Computed values

Compound, Space group, Functional, Volume [Å³/atom], experiment
Ba8Ge2Si, C2/m, DFT-r2SCAN, 42.4, -
Y₄CAs, #15, r²SCAN+rVV10, 25.6, -
GeOsS, #31, DFT-r2SCAN, 16.1, -
ScFe₃Ge₂, #194, DFT-r2SCAN, 14.8, -
Tl₂SrV₂O₇, #155, DFT-r2SCAN, 18.1, -
LiTlOs₂O₈, #12, DFT-r2SCAN, 16.4, -
Hf₂CrAl₃, #166, DFT-r2SCAN, 17.1, -
NpPu₃S₄, #221, DFT-r2SCAN, 22.8, -
KB₃SeO₇, #14, DFT-r2SCAN, 14.7, -
CrFePd14, P4/mmm, DFT-r2SCAN, 14.8, -
C₆H₁₂CaO₁₂S₂, #2, r²SCAN+rVV10, 10.3, "volume = 10.56 Å³/atom (295 K, diffraction)"
C₁₁H₁₆N₆O₆, #2, r²SCAN+rVV10, 8.9, -
AgIn2Ga9, P4/mmm, DFT-r2SCAN, 19.7, -
C10H16N6O6, P21/c, r²SCAN+rVV10, 8.6, -
C₂H₈CaO₆P₂, #15, r²SCAN+rVV10, 10.0, -
BaNiIrGe2, I-4m2, DFT-r2SCAN, 21.0, -
Cs₂Rb₂IrO₄, #12, DFT-r2SCAN, 23.3, -
Ni2IrZnB, P4/mmm, DFT-r2SCAN, 11.7, -
Pd₉In₂Ga, #123, DFT-r2SCAN, 15.6, -
Mg₂Rh₆N, #225, DFT-r2SCAN, 13.5, -
Hf₂Zr₃NbN₆, #12, DFT-r2SCAN, 11.7, -
Na3Sc3CrSe8, R-3m, DFT-r2SCAN, 23.7, -
Rb₂LaHgF₈, #2, DFT-r2SCAN, 18.0, -
Nb₂Pd₃, #139, DFT-r2SCAN, 15.9, -